Q: What does GFN1-xTB (tight binding) give for Ga2InP3 (Cm) (+0.75% [100] uniaxial strain)?
A: The volume is 23.5 Å^3/atom.

Task: estimate the rigid-ion Morse (force field) result for ordered Ge0.25Si0.75O2 (C2/m) (ε_biax = +2% in the (010) plane).
Answer: volume 8.8 Å^3/atom

Task: estimate the PBE+D3(BJ) result for rocksalt MgS (Fm-3m) (ε_biax = +2.25% in the (111) plane).
Answer: volume 17.7 Å^3/atom
Measurements on unstrained MgS (Fm-3m) find a volume of 17.61 Å³/atom (diffraction).

Q: What does EAM (force field) give for Co3Fe (Cmmm) (+0.75% [001] uniaxial strain)?
A: The volume is 11.2 Å^3/atom.

Q: What does PBEsol give for ZnCd2F6 (Immm)?
A: The volume is 12.1 Å^3/atom.

Q: What does r2SCAN give for Ga2InNi6Mn3 (P-3m1) (ε_biax = +2.4% in the (0001) plane)?
A: The volume is 13.0 Å^3/atom.

Task: estimate the EAM (force field) result for CuNiCo (I4mm) (-1% [110] uniaxial strain).
Answer: volume 11.2 Å^3/atom

Q: What does SevenNet-l3i5 (machine-learned potential) give for Nb4LiO5F (P4/mmm)?
A: The volume is 13.3 Å^3/atom.

Q: What does LDA give for ZnTlY3P4 (P-43m) (P = 3 GPa)?
A: The volume is 26.5 Å^3/atom.

Q: What does SCAN give for NiPtGe2 (P21/m) (ε_biax = +1% in the (001) plane)?
A: The volume is 14.6 Å^3/atom.

Task: estimate the PBE+D3(BJ) result for ordered Mo0.5W0.5PI (P-6m2) (P = 2 GPa).
Answer: volume 19.4 Å^3/atom

Task: estimate the PBE result for In2PN (P3m1) (P = 3 GPa).
Answer: volume 20.2 Å^3/atom

Task: estimate the MACE-MPA-0 (machine-learned potential) result for TiSiO4 (P-3m1).
Answer: volume 20.6 Å^3/atom

Q: What does PET-OMat-S (machine-learned potential) give for TiZnCO (R3m) (ε_biax = +1.5% in the (10-10) plane)?
A: The volume is 13.0 Å^3/atom.

Q: What does PW91 give for rocksalt YS?
A: The volume is 21.1 Å^3/atom.
Experiment gives it a volume of 20.65 Å³/atom (diffraction).

Q: What does r2SCAN give for Al2Ba3Si2 (Immm) (ε_biax = -3% in the (100) plane)?
A: The volume is 30.0 Å^3/atom.
Measurements on unstrained Al2Ba3Si2 (Immm) find a volume of 29.86 Å³/atom (diffraction).

Q: What does r2SCAN+D3(BJ) give for MoSeS (C2/m) (-2% biaxial strain in the (100) plane)?
A: The volume is 18.6 Å^3/atom.

Q: What does PET-OMat-S (machine-learned potential) give for Ti3Nb2N5 (I4/mmm) (+3% [100] uniaxial strain)?
A: The volume is 10.4 Å^3/atom.

Task: estimate the PBE result for Ni3CoB2 (Fmm2).
Answer: volume 8.7 Å^3/atom

Task: estimate the PBEsol result for ordered Mg1.5Cd0.5Sn0.5Si0.5O4 (R3m).
Answer: volume 11.1 Å^3/atom

Task: estimate the PBEsol result for MgGeAs2 (Pna21).
Answer: volume 24.8 Å^3/atom

Task: estimate the PBE result for NbZrHfN3 (P-3m1) (-2% [11-20] uniaxial strain).
Answer: volume 11.4 Å^3/atom

Q: What does r2SCAN+D3(BJ) give for H12CuSnN2O6 (P-1)?
A: The volume is 7.5 Å^3/atom.
In experiments on it, the volume is 7.88 Å³/atom (diffraction).

Task: estimate the PBE+D3(BJ) result for LiNbNCl (P-6m2).
Answer: volume 12.7 Å^3/atom

Task: estimate the SevenNet-l3i5 (machine-learned potential) result for SnSiO4 (C2) (-1.5% biaxial strain in the (100) plane).
Answer: volume 18.7 Å^3/atom

Task: estimate the PBEsol result for WGeSi (C2/m) (ε_biax = +2.4% in the (010) plane).
Answer: volume 14.7 Å^3/atom

Q: What does rev-vdW-DF2 give for γ-GeTe (Pnma)?
A: The volume is 27.0 Å^3/atom.
Experimentally, GeTe (Fm-3m) has a volume of 27.16 Å³/atom (diffraction).

Task: estimate the PBE result for CdNiCs6O2 (P-6m2) (ε_biax = -1.5% in the (10-10) plane).
Answer: volume 43.7 Å^3/atom

Task: estimate the MACE-MPA-0+D3(BJ) (machine-learned potential) result for ordered GaP0.5As0.5 (P3m1).
Answer: volume 21.6 Å^3/atom

Task: estimate the SevenNet-l3i5 (machine-learned potential) result for FeSr2TeO6 (Fm-3m).
Answer: volume 13.4 Å^3/atom

Q: What does optB86b-vdW give for LiTa3 (Pm-3n)?
A: The volume is 17.0 Å^3/atom.

Q: What does PET-OMat-S (machine-learned potential) give for ordered Si0.5Ge0.5 (R-3m) (ε_biax = +2% in the (10-10) plane)?
A: The volume is 22.6 Å^3/atom.